HSE06 run on NaMo2P4H (No. 11) finished: theoretical energy gap = 1.00 eV
r²SCAN+rVV10 run on ThSn (Fm-3m) finished: E_f = -0.63 eV/atom
DD-r²SCANH with spin-orbit coupling run on LiLuF4 (No. 88) finished: theoretical energy gap = 13.42 eV [lab value: band gap = 11.0 eV (scheelite)]
r2SCAN run on AgBC4N4 (No. 215) finished: density ρ = 1.95 g/cc, E_hull (compound itself excluded from the hull) = 585 meV per atom, cohesive energy of the solid = 5.56 eV/atom [lab value: density = 1.964 g/cm³ (cubic, X-ray density)]
r2SCAN run on K2Mn2AsP (No. 99) finished: mean atomic volume = 23.8 Å³/atom
r²SCAN+rVV10 run on InSI (No. 59) finished: total magnetic moment per atom = 0.00 μB per atom
r2SCAN run on PtBeZn (Cmcm) finished: total magnetic moment per atom = 0.00 μB per atom
r²SCAN+rVV10 run on ZnAl2GeP4 (No. 31) finished: density ρ = 3.26 g/cc, cohesive energy of the solid = 3.92 eV/atom
r²SCAN with independent particles and HSE06's gap run on Ca4AsCl5 (No. 164) finished: high-frequency dielectric constant ε∞ in the independent-particle approximation = 3.53, Abbe coefficient = 11.6, spread of the absorption onset energy E_onset between polarisations = 0.01 eV, maximum theoretical power conversion efficiency (PCE) of a solar absorber layer 500 nm thick = 3.4 %, abs. coeff. (589 nm) = 0.00 per μm
r²SCAN+rVV10 run on RbPSe2F2 (No. 15) finished: maximum zone-center phonon frequency without the nonanalytic correction = 730 cm^-1
r2SCAN run on CuPSe (No. 9) finished: mean atomic volume = 19.2 Å³/atom
r2SCAN run on SrAu2Ge2 (No. 139) finished: E_f = -0.51 eV/atom
r²SCAN, of the electrons alone run on BiGaO3 (No. 7) finished: optical refractive index = 2.246, birefringence = 0.196
r²SCAN+rVV10, an upper bound run on Cs2Nb2OSe5 (P21) finished: barrier height ΔE for switching the polarization from +P to −P = 39.8 meV per atom
r²SCAN+rVV10 run on NbS3 (P21/m) finished: density ρ = 4.22 g/cc, E_hull (compound itself excluded from the hull) = 53 meV per atom, cohesive energy of the solid = 4.90 eV/atom, density of states at the Fermi level = 0.31 per eV per atom [lab value: NbS3 (distorted ZrSe3 type, P-1): density = 4.143 g/cm³]
r2SCAN run on CaPt2B (No. 180) finished: total magnetic moment per atom = 0.00 μB per atom
HSE06 run on CsPbBO3 (No. 198) finished: theoretical lowest direct bandgap = 4.86 eV, theoretical band gap in the presence of spin-orbit coupling = 4.45 eV, density ρ = 5.05 g/cc, E_hull (compound itself excluded from the hull) = -4 meV per atom
the Bethe-Salpeter equation (on r²SCAN's bands) run on CsAsS2O8 (P1) finished: BSE binding energy of the lowest singlet exciton = 1.445 eV, first bright exciton energy above S1 = 0.000 meV, total oscillator strength of the lowest bright exciton = 2.43 per nm³, singlet–triplet exchange splitting of the lowest exciton = 861.3 meV
r²SCAN+rVV10 run on Co2B (No. 140) finished: maximum on-site magnetic moment = 1.42 μ_B, Js = 1.21 T, unsigned degree of spin polarisation at EF = 48 % [lab value: ordered moment = 0.764 μB (for Co, saturation magnetization), net moment = 0.54 μB/atom (at a low temperature, by magnetometry, on a single crystal)]
rev-vdW-DF2 run on Bi2SeI (No. 166) finished: mean atomic volume = 35.2 Å³/atom
r2SCAN run on Ba2Ge (No. 62) finished: mean atomic volume = 39.0 Å³/atom [lab value: volume = 38.42 Å³/atom (diffraction)]
r2SCAN run on Tb4MgO4Cl6 (No. 164) (remark: 4f moments left out) finished: total magnetic moment per atom = 0.00 μB per atom
r2SCAN run on BaPdHg (P63/mmc) finished: mean atomic volume = 28.9 Å³/atom
HSE06 run on Sr3Al2O5Te (P213) finished: theoretical lowest direct bandgap = 3.37 eV